First-principles data

Experimentally, NiZn (Pm-3m) has a volume of 12.30 Å³/atom (diffraction). r2SCAN+rVV10 gives β-NiZn [Pm-3m, cubic] a cell volume per atom of 11.4 A^3/atom.
r2SCAN+rVV10 gives O9 S2 W1 [P21/c, monoclinic] a theoretical density of 4.04 g/cm3, a decomposition energy ΔEd (compound minus competing phases) of -41 meV/atom and a cohesive energy (E_coh) of 4.94 eV per atom.
the study of a defect (r2SCAN+rVV10, against HSE06's band edges) predicts that H(i) in copper hafnium telluride Cu2HfTe3 [C2/m, monoclinic] has a defect formation enthalpy at mid-gap EF under the growth conditions most favourable to the defect of 1.56 eV.
r2SCAN+rVV10 predicts that the barium gallium nitride BaGaN [C2/m, monoclinic] has a calculated E_gap of 0.00 eV.
DFT (r2SCAN) gives the (0001) face of Mn3Pd5Sn2 intermetallic [R-3m, rhombohedral] a surface energy σ of 1.34 J/m^2.
DFT (r2SCAN) gives the (110) surface of YAg2In [Fm-3m] a surface energy σ of 1.14 J/m^2.
r2SCAN+rVV10 gives thortveitite-type calcium pyroarsenate [C2/m, monoclinic] a heat of formation of -2.31 eV per atom.
r2SCAN+U gives the (211) surface of Sr2CoNbO6 [Fm-3m] (no spin) a surface energy σ of 1.73 J/m^2.
DFT (r2SCAN) gives the calcium lead telluride CaPb3Te4 [R-3m, rhombohedral] a shear modulus of 25 GPa and a Young's modulus of 63 GPa.
r2SCAN+U+rVV10 gives the (110) face of titanium vanadium oxide TiVO4 [C2221, orthorhombic] a surface energy σ of 1.09 J/m^2.
r2SCAN+U gives the thallium manganese oxide Tl3MnO4 [P63, hexagonal] a K0 of 11 GPa.
DFT (r2SCAN) gives C32 Ge1 Si31 V64 [P-6m2, hexagonal] a net spin moment of 0.00 μB per atom.
r2SCANh gives ordered BeTe0.5S0.5 [I-42d, tetragonal] a heat of formation of -0.80 eV per atom.
r2SCAN+U (on a learned potential's structures, which DFT didn't relax again where its forces were small, with any size correction from that potential's own relaxations) predicts that double perovskite Ba2MnMoO6 has an Em (H_i, 3D) of 0.602 eV.
DFT (r2SCAN) predicts that HfMn6Ge6 [P6/mmm] has a cell volume per atom of 14.0 A^3/atom.
DFT (r2SCAN) predicts that the (001) surface of Ta4VGe3 [I4/mcm] (slab: large) has an E_ads(N) from r2SCAN of -2.59 eV.
DFT (r2SCAN) predicts that the calcium gallium oxide Ca3Ga2O6 [Pmc21, orthorhombic] has a K0 of 131 GPa.
DFT (r2SCAN) predicts that the platinum tin phosphide Pt5SnP [P4/mmm, tetragonal] has a K0 of 220 GPa.
band alignment (HSE06, as a correction to r2SCAN) predicts that the (001) face of SrAl2O4 (strontium aluminate) [C2, monoclinic] (remark: from the mean of two faces 1.6 eV apart) has a HSE06 conduction band offset relative to GaN of 1.52 eV, a HSE06 valence band offset (hole barrier) from GaN of 1.18 eV and a HSE06 barrier min(Φe, Φh) for injection from GaN at the most stable surface of 1.18 eV.
hybrid DFT (HSE06) predicts that BaHfN2 [P4/nmm] has a heat of formation of -1.40 eV per atom.
hybrid DFT (HSE06) predicts that As3 Be8 P12 Sb1 Si8 [C2, monoclinic] has a calculated E_gap of 1.51 eV.
band alignment in G0W0 (on r2SCAN's bands) predicts that the (101) surface of chalcopyrite AgAlSe2 [I-42d] has a G0W0 ionization potential of 6.86 eV and an electron affinity from one-shot GW of 4.24 eV.
DFT (r2SCAN) predicts that Sc3GaO6 [R-3] has an ε∞ (r2SCAN) of 4.18.
DFT (r2SCAN) predicts that Co2PdPt3 [P4/mmm] has a net spin moment of 0.94 μB per atom.
DFT (r2SCAN) gives the (11-21) surface of hexagonal Pd2Ge [P-62m] an E_ads(H) from r2SCAN of -0.52 eV, a CO adsorption energy using the regularized-restored SCAN (r²SCAN) functional of -1.468 eV and a r2SCAN adsorption energy of H relative to that of CO of 0.95 eV.
DFT (r2SCAN) predicts that the titanium gallium oxide Ti6Ga2O [Fm-3m, cubic] has a theoretical density of 5.55 g/cm3, a decomposition energy ΔEd (compound minus competing phases) of 27 meV/atom and a cohesive energy (E_coh) of 5.02 eV per atom.
DFT (r2SCAN) predicts that the tungsten rhodium boride W15RhB16 [C2, monoclinic] has a heat of formation of -0.34 eV per atom.
r2SCAN+rVV10 gives Ba2InI [Cmcm] a heat of formation of -1.06 eV per atom.
DFT (r2SCAN) predicts that CoAl2 intermetallic [Fm-3m, cubic] (slab: large) has an E_ads(O) from r2SCAN of -0.892 eV.
DFT (r2SCAN) predicts that Mn5Si3-type Y5Si3 has an average energy of a set of vacancies of 1.83 eV.
r2SCAN+U gives the indium titanium tungsten oxide In11TiW12O48 [Cmmm, orthorhombic] a theoretical density of 8.21 g/cm3 and a decomposition energy ΔEd (compound minus competing phases) of 5 meV/atom.
hybrid DFT (HSE06) gives ordered Mg0.5Hg0.5Se [P-4m2, tetragonal] a calculated min. direct gap of 1.51 eV.